Calculated properties

Within revTPSS, manganese telluride (MnTe) (P6_3/mmc, #194) (at p = 16 GPa) (remark: doubtful: a missing or small moment may come from starting with too little spin, or none) is found to have an electronic density of states at the Fermi level N(E_F) of 0.699 states/eV per atom and a Fermi-surface average of v_F of 3.943 10⁵ m/s.

Within LDA, InAlAsSb (Pmm2) (remark: without LO-TO splitting) is found to have an ω_max(Γ) of 332 cm-1.

Ti2PtNiSn2 (R3m, #160) was studied in PBEsol (remark: doubtful), where its orientationally averaged effective hole mass (harmonic average) equals 0.912 m₀.

Within PBEsol, Fe2RhCo (Cmmm) (+0.5% biaxial strain in the (100) plane) is found to have a maximum first-shell bond length around rhodium of 2.887 Å and a strain along the (100) plane normal of -0.624 %.

gadolinium oxyselenide (Gd2O2Se) (P-3m1, #164) (under uniaxial strain of +1.5% in the [0001] direction, other dimensions fixed) was studied in HSE06, where its net magnetization equals 2.80 μB per atom.

Sr2ScNbO6 (I4/m, #87) was studied in WC, where its calculated lowest direct bandgap equals 2.986 eV.

PtPdGeSi (P21/m) (+1% biaxial strain in the (100) plane) was studied in PBE, where its N(E) within ~0.2 eV of E_F equals 0.290 states/eV per atom.

2H-NbS2 (P63/mmc) (on the lattice of NbSe2) was studied in PBE+D3(BJ), where its average nearest-neighbor distance ⟨d_NN⟩ equals 2.502 Å and its average S-site bond length (3 nearest neighbors) equals 2.502 Å.

CuAlCr4S8 (F-43m, #216) (at p = 3 GPa) was studied in PBE, where its largest on-site spin moment equals 2.868 μ_B. Measurements on CuAlCr4S8 (F-43m) at ambient pressure find an ordered moment of 2.2 μB (for Cr, 2 K, powder neutron diffraction).

SrAgMnAs2 (I-4m2, #119) was studied in SevenNet-0 (machine-learned potential), where its heat of formation equals -0.49 eV per atom.

Within r2SCAN, a two-dimensional structure of WSSe (+2% in-plane biaxial strain) is found to have a m_e* of 0.29 m₀.

Within PBE, Hf2SnSiO8 (Imm2, #44) is found to have a m_e* of 0.47 m₀.